Simulation summary

PtRh$_3$Ir$_2$Ti$_2$ in Fmmm, no. 69 by WC (remark: doubtful: it includes the strain energy of another functional's geometry) -> mixing energy relative to TiIrPt$_2$ and TiIrRh$_2$ in the P4/mmm structure -19.41 meV atom⁻¹
CaBa$_2$B$_2$O$_6$ in C2/m, no. 12 by r2SCAN -> V/N 14 Å3/atom [experimental value: volume 13.76 Å³/atom (diffraction)]
Ag2HgZrTe4 in I-42m by PBEsol -> V/N 33 Å3/atom
AlGa$_4$BN$_2$As$_4$ in Cm, no. 8 by r2SCAN -> computed electronic band gap 0.0 eV